HgPdSn (No. 216) / r²SCAN / formation enthalpy: -0.22 eV atom⁻¹
FeI₆Nb (No. 8) / r2SCAN+U / formation enthalpy: -0.47 eV atom⁻¹
Ba₃O₆W (No. 225) / HSE / formation enthalpy: -2.63 eV atom⁻¹
AlBeMnO₄ (No. 19) / r2SCAN+U / formation enthalpy: -2.81 eV atom⁻¹
Li7MgMoO6F3 (P312) / r²SCAN / formation enthalpy: -2.64 eV atom⁻¹
TlCuF3 (I4/mcm) / r2SCAN+rVV10 / formation enthalpy: -1.94 eV atom⁻¹
CaO₂ (No. 58) / r²SCAN / formation enthalpy: -2.09 eV atom⁻¹ [observed: CaO2 (I4/mmm): formation enthalpy -157.5 kcal/mol, or -2.277 eV/atom]
Mn2AlOsO6 (R3) / r2SCAN+U / formation enthalpy: -2.07 eV atom⁻¹
As2O3 (C2) / r2SCAN+D4 / formation enthalpy: -1.26 eV atom⁻¹ [observed: As2O3 (phase not stated): formation enthalpy -653.6 kJ/mol, or -1.355 eV/atom (298 K)]
Cr₂CuO₇ (No. 1) / r2SCAN+U / formation enthalpy: -1.42 eV atom⁻¹
Ag₅Cl₇ (No. 2), no spin / HSE / formation enthalpy: -0.48 eV atom⁻¹
CO₃Pb (No. 198) / r²SCAN / formation enthalpy: -1.44 eV atom⁻¹ [observed: CO3Pb (cerussite, Pnma): formation enthalpy -699.2 kJ/mol (298.15 K)]
DyCuS2 (R-3m) / rev-vdW-DF2 / formation enthalpy: -1.32 eV atom⁻¹
FH (No. 36) / GGA-PBE / formation enthalpy: -1.58 eV atom⁻¹
Co₇Ga₄Nb₄ (No. 121) / r²SCAN / formation enthalpy: -0.30 eV atom⁻¹
N₂NaV (No. 122) / r²SCAN / formation enthalpy: -0.91 eV atom⁻¹
Bi₂KNaSn₂ (No. 186), no spin / r²SCAN / formation enthalpy: -0.29 eV atom⁻¹
VOCl (Pmmn) / r2SCAN+rVV10 / formation enthalpy: -2.26 eV atom⁻¹ [observed: formation enthalpy -144 kcal/mol, or -2.08 eV/atom (298 K)]
K2ReBr6 (P21/c) / GGA-PBE / formation enthalpy: -1.00 eV atom⁻¹ [observed: K2ReBr6 (Fm-3m): formation enthalpy -1036 kJ/mol (solution thermochemistry)]
AgI₄In (No. 146) / GGA-PBE / formation enthalpy: -0.46 eV atom⁻¹
Br₃Sn (No. 148) / r2SCAN+rVV10 / formation enthalpy: -0.73 eV atom⁻¹
AlCoH₂O₄ (No. 166) / r2SCAN+rVV10 / formation enthalpy: -1.90 eV atom⁻¹
CrNbO₄ (No. 65) / r²SCAN / formation enthalpy: -2.68 eV atom⁻¹
Pd2S3Br (C2/m) / r2SCAN+rVV10 / formation enthalpy: -0.33 eV atom⁻¹
SrI2 (Fm-3m) / r2SCAN+rVV10 / formation enthalpy: -1.89 eV atom⁻¹ [observed: SrI2 (Pbca): formation enthalpy -570 kJ/mol (298 K)]
Cr2SiO4 (Fddd) / r2SCAN+rVV10 / formation enthalpy: -2.38 eV atom⁻¹
OsPdSc₂ (No. 225) / r²SCAN / formation enthalpy: -0.72 eV atom⁻¹
K2ThO3 (Immm) / GGA-PBE / formation enthalpy: -2.51 eV atom⁻¹
Mg₆Sb₂SiTe (No. 65) / GGA-PBE / formation enthalpy: -0.30 eV atom⁻¹
GeNaPt (No. 121) / r²SCAN / formation enthalpy: -0.49 eV atom⁻¹
LaPt₂Si₂ (No. 139) / GGA-PBE / formation enthalpy: -1.06 eV atom⁻¹
Fe₃Na₅O₈ (No. 2) / r2SCAN+U / formation enthalpy: -1.66 eV atom⁻¹